stannite Cu2ZnGeS4 (I-42m) (-1.5% biaxial strain in the (001) plane) was studied in DFT-LDA (remark: without LO-TO splitting), where its top optical phonon equals 383 cm-1.
Within PET-OMat-S (machine-learned potential), La2TaNb3Rh4 (C222) (remark: without LO-TO splitting) is found to have a top optical phonon of 249 cm-1.
Within PET-OMat-S (machine-learned potential), Al3CoNiRu (#156) (remark: without LO-TO splitting) is found to have a top optical phonon of 368 cm-1.
Cu2HgSe4Si (#121) was studied in r2SCAN meta-GGA (remark: without LO-TO splitting), where its top optical phonon equals 404 cm-1.
FeAgO4 (I-4) (on the lattice of RuAgO4) was studied in MACE-MPA-0 (machine-learned potential) (remark: without LO-TO splitting), where its top optical phonon equals 490 cm-1.
Hf2Al (P63/mmc) was studied in SevenNet-l3i5 (machine-learned potential) (remark: without LO-TO splitting), where its top optical phonon equals 283 cm-1.
In2Ir (#12) was studied in HSE06 hybrid DFT (remark: without LO-TO splitting), where its top optical phonon equals 186 cm-1.
LaSb2Se2Y3 (#6) (under biaxial strain of -1% in the (100) plane) was studied in DFT (PBEsol) (remark: without LO-TO splitting), where its top optical phonon equals 196 cm-1.
Within SevenNet-0 (machine-learned potential), Y5Ga (P4/mmm) (remark: without LO-TO splitting) is found to have a top optical phonon of 120 cm-1.
Within MACE-MPA-0 (machine-learned potential), P4RuSn4 (#1) (remark: without LO-TO splitting) is found to have a top optical phonon of 336 cm-1.
Within MACE-MPA-0 (machine-learned potential), BCNbZr (#123) (remark: without LO-TO splitting) is found to have a top optical phonon of 599 cm-1.
Within DFT (PBEsol), InLiMg2S4 (#121) (remark: without LO-TO splitting) is found to have a top optical phonon of 369 cm-1.
Within r²SCAN+D3(BJ), S3Se3SnZr2 (#156) (remark: without LO-TO splitting) is found to have a top optical phonon of 346 cm-1.
F3ISn2 (#63) was studied in r2SCAN meta-GGA (remark: without LO-TO splitting), where its top optical phonon equals 386 cm-1.
As2B3Ga5N6 (#156) was studied in MACE-MPA-0 (machine-learned potential) (remark: without LO-TO splitting), where its top optical phonon equals 985 cm-1.
In2MnS2Se2 (#1) was studied in HSE06 hybrid DFT (remark: without LO-TO splitting), where its top optical phonon equals 315 cm-1.
Al6Ge2Rh (#189) was studied in PET-OMAD-S (machine-learned potential) (remark: without LO-TO splitting), where its top optical phonon equals 332 cm-1.
AlCHf2 (#160) (same cell size and shape as Hf2GaC) was studied in r2SCAN meta-GGA (remark: without LO-TO splitting), where its top optical phonon equals 606 cm-1.
Within PET-OMat-S (machine-learned potential), F5SrTi (#15) (at 3 GPa) (remark: without LO-TO splitting) is found to have a top optical phonon of 585 cm-1.
ordered PbGe0.5Sn0.5 (#25) was studied in HSE06 hybrid DFT (remark: without LO-TO splitting), where its top optical phonon equals 197 cm-1.
calcium zirconium trioxide (#221) (same cell size and shape as CaGeO3) was studied in rigid-ion Morse (force field) (remark: without LO-TO splitting), where its top optical phonon equals 1651 cm-1.
PtV (#123) (uniaxially strained by -1% along [001]) was studied in PET-OMat-S (machine-learned potential) (remark: without LO-TO splitting), where its top optical phonon equals 219 cm-1.
Within DFT-LDA, S4SnY2 (#12) (remark: without LO-TO splitting) is found to have a top optical phonon of 299 cm-1.
Al2InP2Sb (#119) (at 4 GPa) was studied in r2SCAN meta-GGA (remark: without LO-TO splitting), where its top optical phonon equals 424 cm-1.
AsCHf2 (#160) was studied in DFT (PBEsol) (remark: without LO-TO splitting), where its top optical phonon equals 556 cm-1.
P3PbSbSn2Zn (#1) (under biaxial strain of -0.5% in the (100) plane) was studied in PET-OMAD-S (machine-learned potential) (remark: without LO-TO splitting), where its top optical phonon equals 327 cm-1.
Within r2SCAN meta-GGA, As4Ca3Pd (#71) (same cell size and shape as Sr3PdAs4) (remark: without LO-TO splitting) is found to have a top optical phonon of 218 cm-1.
Within r2SCAN meta-GGA, hexagonal digallium trisulfide (under biaxial strain of +2% in the (0001) plane) (remark: without LO-TO splitting) is found to have a top optical phonon of 402 cm-1. As measured, unstrained Ga2S3 (Cc) has a highest zone-centre phonon of 407 cm⁻¹ (powder, Raman scattering).
Within DFT (PBEsol), C2SiTi (#186) (at 5 GPa) (remark: without LO-TO splitting) is found to have a top optical phonon of 811 cm-1.
Within DFT (PBEsol), beryllium monoxide (#136) (at 5 GPa) (remark: without LO-TO splitting) is found to have a top optical phonon of 985 cm-1. Experiment gives BeO (bromellite, P63mc) at ambient pressure a highest zone-centre phonon of 1097 cm⁻¹ (Raman).
Within r2SCAN meta-GGA, ordered Sr0.75Ca0.25F2 (#139) (remark: without LO-TO splitting) is found to have a top optical phonon of 366 cm-1.
Within r²SCAN+D3(BJ)-ATM, Ca4N2HCl (R-3m) (remark: without LO-TO splitting) is found to have a top optical phonon of 853 cm-1.